Simulation summary

With r2SCAN meta-GGA, we obtain for Co4ScB4 (I41/acd) an atomic volume of 9.2 Å3/atom.
With HSE06+D3, we obtain for bismuth(III) chloride (BiCl3) (Cmcm) an atomic volume of 24.4 Å3/atom. In experiments on BiCl3 (Pna21), the volume is 27.58 Å³/atom (diffraction).
With r2SCAN meta-GGA, we obtain for sodium orthophosphate (Na3PO4) (P-421c) an atomic volume of 12.0 Å3/atom.
With r2SCAN+rVV10, we obtain for NbRh (Pmma) an atomic volume of 15.6 Å3/atom. Experiment gives it a volume of 15.25 Å³/atom (diffraction).
Calculations on discandium trisulfide (Sc2S3) (R-3c) with r2SCAN meta-GGA yield an atomic volume of 21.2 Å3/atom.
With r2SCAN meta-GGA, we obtain for ZrTl2F6 (P-3m1) an atomic volume of 17.3 Å3/atom.
With r2SCAN meta-GGA, we obtain for Al2Au4V2C (P-3m1) an atomic volume of 14.7 Å3/atom.
Calculations on LaAcAl4 (P6/mmm) with r2SCAN meta-GGA yield an atomic volume of 26.9 Å3/atom.